Computed values

When Ti2AlC MAX phase (+1.5% equibiaxial strain in (0001)) is calculated with PBEsol, the volume is 13.9 Å³/atom.
When hcp magnesium [P6_3/mmc, hexagonal] (pressure: 6 GPa) is calculated with PBEsol, the volume is 19.8 Å³/atom. In experiments on Mg (P63/mmc) at ambient pressure, the volume is 23.79 Å³/atom (diffraction).
When In2AlN3 [P3m1] is calculated with PBE, the volume is 14.1 Å³/atom.
When cubic barium fluoride [Fm-3m, cubic] is calculated with vdW-DF, the volume is 20.4 Å³/atom. When BaF2 (Fm-3m) is measured, the volume is 19.86 Å³/atom (diffraction).
When ordered AlP0.75As0.25 [R3m, rhombohedral] is calculated with PBEsol, the volume is 21.1 Å³/atom.
When Li2AuSn [F-43m, cubic] is calculated with TPSS, the volume is 17.2 Å³/atom. In the lab, it shows a volume of 16.68 Å³/atom (diffraction).
We ran PBE on AlB2P2As [I-4m2] and found that its volume is 15.3 Å³/atom.
We ran RPBE on ScGaN2 [P3m1] (at 10 GPa) and found that its volume is 12.6 Å³/atom.
When titanium dioxide(B) is calculated with r²SCAN, the volume is 12.0 Å³/atom. Measurements on TiO2 (P42/mnm) find a volume of 10.41 Å³/atom (diffraction).
We ran PBEsol on zincblende zinc telluride (pressure: 3 GPa) and found that its volume is 26.5 Å³/atom. Experiment gives ZnTe (F-43m) at ambient pressure a volume of 28.22 Å³/atom (diffraction).
When VMoC [P3m1] is calculated with PBEsol, the volume is 11.4 Å³/atom.
We ran PBE on alpha-scandium (pressure: 3 GPa) and found that its volume is 23.4 Å³/atom. In experiments on Sc (P63/mmc) at ambient pressure, the volume is 24.81 Å³/atom (diffraction).
When alpha-alane (aluminum hydride) (+1% equibiaxial strain in (10-10)) is calculated with r²SCAN, the volume is 8.4 Å³/atom. In experiments on unstrained AlH3 (Pnnm), the volume is 9.52 Å³/atom (293 K, diffraction).
We ran PBEsol on 4H hexagonal silver and found that its volume is 16.7 Å³/atom. When Ag (P63/mmc) is measured, the volume is 18.04 Å³/atom (diffraction).
We ran PET-OMAD-S (machine-learned potential) on lanthanum scandate (LaScO3) [P-6m2, hexagonal] (pressure: 6 GPa) and found that its volume is 17.6 Å³/atom. In the lab, LaScO3 (Pnma) at ambient pressure shows a volume of 13.31 Å³/atom (diffraction).
We ran LDA on NaPd [Fd-3m] and found that its volume is 16.6 Å³/atom.
When TiWMoAl [F-43m, cubic] is calculated with AM05, the volume is 15.2 Å³/atom.
We ran LDA on BeSnS2 [P3m1, trigonal] and found that its volume is 20.8 Å³/atom.
When hcp zirconium (pressure: 2 GPa) is calculated with optB86b-vdW, the volume is 22.4 Å³/atom. Experiment gives Zr (P63/mmc) at ambient pressure a volume of 23.28 Å³/atom (diffraction).
We ran PBEsol on VMoSi [F-43m, cubic] and found that its volume is 16.4 Å³/atom.
When KLiS [P4/nmm] is calculated with PBEsol, the volume is 21.0 Å³/atom.
When AlBNAs [R3m, rhombohedral] (pressure: 6 GPa) is calculated with PBEsol, the volume is 12.0 Å³/atom.
We ran LDA on tantalum (Ta) [Im-3m, cubic] and found that its volume is 17.2 Å³/atom. Measurements on it find a volume of 18.01 Å³/atom (diffraction).
When potassium fluoride (KF) [Fm-3m, cubic] is calculated with PBE+D4, the volume is 19.5 Å³/atom. Measurements on it find a volume of 19.11 Å³/atom (diffraction).
When cadmium oxide (CdO) [Fm-3m, cubic] (pressure: 4 GPa) is calculated with PBE, the volume is 13.1 Å³/atom. When CdO (Fm-3m) at ambient pressure is measured, the volume is 12.95 Å³/atom (diffraction).
When LiMgAs [F-43m, cubic] (pressure: 10 GPa) is calculated with LDA+SOC, the volume is 16.3 Å³/atom.
When InAl2P2As [I-4m2] (+3% biaxial strain in the (001) plane) is calculated with PET-OMAD-S (machine-learned potential), the volume is 23.4 Å³/atom.
We ran PET-OMAD-S (machine-learned potential) on fluorite-type PtAl2 [Fm-3m] (+1.5% biaxial strain in the (110) plane) and found that its volume is 17.3 Å³/atom. In the lab, unstrained PtAl2 (Fm-3m) shows a volume of 17.20 Å³/atom (diffraction).
When moissanite-6H (silicon carbide) (initially P63mc, polymorph 2) is calculated with PET-OMat-S (machine-learned potential), the volume is 10.5 Å³/atom. In the lab, it shows a volume of 10.36 Å³/atom (6-layer polytype, diffraction).
When fcc Ca [Fm-3m] is calculated with PBEsol, the volume is 40.6 Å³/atom. Experiment gives Ca (Fm-3m) a volume of 43.34 Å³/atom (diffraction).
When KNa2Sb [Fm-3m, cubic] (pressure: 3 GPa) is calculated with LDA, the volume is 24.0 Å³/atom.
We ran MACE-MPA-0 (machine-learned potential) on gray antimony (Sb) (-1% [1-100] uniaxial strain) (remark: doubtful: it relaxed to a cell whose proportions differ from the given one's by over 8%) and found that its volume is 32.3 Å³/atom. Experiment gives unstrained Sb (R-3m) a volume of 29.99 Å³/atom (78 K, diffraction).